Calculated properties

| compound | space group | case | functional | remark | result | lab value |
|---|---|---|---|---|---|---|
| trigonal LiInRuH6 (lithium indium ruthenium hydride) | P312 | - | TASK | doubtful | direction-averaged hole mass m_h (harmonic mean) 3.852 m_0 | - |
| RbAgAsCl6 | C2 | - | SevenNet-l3i5 (machine-learned potential) | - | arithmetic mean of the Voigt and Reuss shear moduli 4.47 GPa; Young's modulus (Voigt–Reuss–Hill average) 11.95 GPa; isotropic Poisson ratio (VRH) 0.336; longitudinal sound velocity v_l (polycrystalline) 2.556 km/s; transverse wave speed c_T in a polycrystalline solid 1.270 km/s; θ_D^el 133.7 K | - |
| tetragonal Ag-Pt-Zn compound Ag3Pt4Zn | I4/mmm | constrained to the Mg3Pt4Zn lattice | PET-OMAD-S (machine-learned potential) | without LO-TO splitting | highest phonon wavenumber at q = 0 (without LO–TO splitting) 227 1/cm | - |
| Cd2ZnF6 | P-3m1 | - | PET-MAD-S 1.6 (machine-learned potential) | - | c44 31.70 GPa; isotropic Poisson ratio (VRH) 0.394; longitudinal sound velocity v_l (polycrystalline) 4.848 km/s; transverse wave speed c_T in a polycrystalline solid 2.031 km/s; θ_D^el 303.5 K | - |
| Ca2ScSe3 | Immm | - | r2SCAN | - | V/N 23.8 Å³/atom | - |
| rhombohedral Al5As2Sb3 | R3m | - | PBEsol | without LO-TO splitting | highest phonon wavenumber at q = 0 (without LO–TO splitting) 363 1/cm | - |
| orthorhombic In4AlP4Bi | Imm2 | - | r2SCAN+SOC | - | formation energy per atom -0.32 eV per atom | - |
| rhombohedral TaS2 (tantalum sulfide) | R-3m | -0.8% equibiaxial strain in (0001) | HSE06+D3(BJ) | without LO-TO splitting | highest phonon wavenumber at q = 0 (without LO–TO splitting) 406 1/cm | unstrained TaS2 (2H, P63/mmc): highest zone-centre phonon 400 cm⁻¹ (Raman spectroscopy) |
| Cs2K2BeBi2 | R-3m | - | PBEsol | without LO-TO splitting | highest phonon wavenumber at q = 0 (without LO–TO splitting) 658 1/cm | - |
| monoclinic Ru-Co-Ni compound RuCo2Ni2 | C2/m | - | PBEsol+SOC | - | net spin moment 0.84 μ_B/atom | - |
| rhombohedral Ca2ScNbO6 (calcium scandium niobium oxide) | R-3 | constrained to the Sr2ScNbO6 lattice | SevenNet-l3i5 (machine-learned potential) | without LO-TO splitting | highest phonon wavenumber at q = 0 (without LO–TO splitting) 729 1/cm | - |
| orthorhombic Zr-W-Al-Ga compound Zr4W4Al3Ga | Amm2 | - | PET-OMAD-S (machine-learned potential) | without LO-TO splitting | highest phonon wavenumber at q = 0 (without LO–TO splitting) 364 1/cm | - |